{"compound": "Fe₄Co", "space_group": "Fmmm", "method": "PBEsol", "spin polarisation in the vicinity of the Fermi level [%]": 7.33, "max. atomic spin moment m_s [Bohr magnetons]": 2.476}
{"compound": "Ta2O5", "space_group": "Pmmn", "method": "PBE", "volume per atom [Å3/atom]": 14, "experiment": "Ta2O5 (Pmmm): volume = 12.73 Å³/atom (diffraction)"}
{"compound": "2H-AlN", "method": "PBEsol", "volume per atom [Å3/atom]": 10, "experiment": "volume = 10.43 Å³/atom (diffraction)"}
{"compound": "4H-SiC", "space_group": "P63mc", "system": "+1% biaxial strain in the (11-20) plane", "method": "GFN1-xTB (tight binding)", "calculated band gap [eV]": 2.3, "experiment": "unstrained SiC (4H, P63mc): band gap = 3.26 eV (300 K)"}